Simulation summary

Sc2GaN3 (space group I4/mmm), -1% biaxial strain in the (001) plane; DFT-PBEsol; calculated smallest direct gap 0.365 eV
Cd3Mg2S4Se (space group Imm2), same cell size and shape as Mg2Zn3S4Se; DD-r2SCANH; calculated smallest direct gap 3.831 eV
SiBr2Cl (space group C2/m), under 0.5 GPa; GW (G0W0 from HSE06); calculated smallest direct gap 7.191 eV
KF2 (space group R-3m); DFT-PBEsol; calculated smallest direct gap 1.719 eV
Ag2NaCsSe2 (space group P-3m1); DFT-PBEsol (remark: doubtful: the gap is so narrow that the bands may be crossed or inverted); calculated smallest direct gap 0.108 eV
Ga3Al2BP6 (space group P3m1), on the lattice of Ga3Al2BAs6; DFT-HSE06; calculated smallest direct gap 1.229 eV
ScGaAlN3 (space group P3m1); DFT-HSE06; calculated smallest direct gap 3.266 eV
PbSnTe2 (space group R3m); r2SCAN+rVV10; calculated smallest direct gap 1.145 eV
Ga2In4P3As3 (space group P3m1), under 3 GPa; DFT-r2SCAN; calculated smallest direct gap 0.575 eV
Ga2AlAg3O6 (space group C2/m), ε = +2% along [001], all other strain components zero; DFT (LDA); calculated smallest direct gap 0.932 eV
Ag2Au2SnPbO4 (space group C2), +0.5% biaxial strain in the (001) plane; DD-r2SCANH; calculated smallest direct gap 2.030 eV
Ga2AsSb (space group P-4m2), (001) in-plane biaxial strain of +2.25%; DFT-r2SCAN; calculated smallest direct gap 0.205 eV [lab value: unstrained GaAs0.5Sb0.5 (alloy, F-43m): band gap 0.81 eV]
LiZrPtIn (space group F-43m), +2% biaxial strain in the (001) plane, other dimensions held; DD-PBE0; calculated smallest direct gap 1.690 eV
InSrClBr2 (space group P2_1/m), (001) in-plane biaxial strain of -2.4%; DFT-HSE06; calculated smallest direct gap 3.659 eV
Sr2SeH2 (space group I4/mmm), +2.25% shear strain between [110] and [001]; DFT-PBEsol; calculated smallest direct gap 2.220 eV
Al3In2N5 (space group R-3m), under 7.5 GPa; DFT-HSE06; calculated smallest direct gap 3.926 eV
Ba4LiB3N6 (space group Im-3m); r2SCAN0; calculated smallest direct gap 4.698 eV
GaAlLi2I8 (space group C2), +1.5% [001] uniaxial strain; DD-PBE0; calculated smallest direct gap 4.909 eV
In2GaAlAs3P (space group Cm), +1% biaxial strain in the (001) plane; DFT-r2SCAN; calculated smallest direct gap 0.902 eV
NaRb5C2O6F2 (space group Pm); DFT-HSE06; calculated smallest direct gap 4.730 eV
B2Cl3I3 (space group Pm), at 3 GPa; HSE06+D3; calculated smallest direct gap 3.765 eV
NaKRbAs (space group F-43m); DFT-HSE06; calculated smallest direct gap 1.149 eV; hole conductivity effective mass (directional harmonic mean) 0.361 m₀
InGa2AlSb4 (space group Amm2), -2% biaxial strain in the (100) plane; r2SCAN+D4; calculated smallest direct gap 0.469 eV
CuC2N3 (space group Cmcm); r2SCAN+D3(BJ); calculated smallest direct gap 2.428 eV
CSe (space group Pnma), under 1.5 GPa; r2SCAN+D3(BJ); calculated smallest direct gap 2.155 eV
zinc-blende CdS (space group F-43m), +2.25% shear strain between [001] and [110]; DFT (LDA); calculated smallest direct gap 0.811 eV [lab value: unstrained CdS (zincblende, F-43m): band gap 2.4 eV (300 K, direct)]
LiAgSe (space group F-43m); HSEsol; calculated smallest direct gap 1.132 eV
Zn2CdS3 (space group I-4m2); GW (G0W0 from PBE); calculated smallest direct gap 2.620 eV
TiPbO3 (space group R3m); DFT-HSE06; calculated smallest direct gap 3.654 eV
AgLiB2S4 (space group I-4); DFT-HSE06; calculated smallest direct gap 3.458 eV
Nb2SrO6 (space group C2/m); DD-PBE0+SOC; calculated smallest direct gap 6.067 eV [lab value: Nb2SrO6 (P21/c): band gap 4.18 eV (powder, UV-vis diffuse reflectance absorption edge)]
PbO2 (space group I4_1/amd); DFT-r2SCAN; calculated smallest direct gap 0.561 eV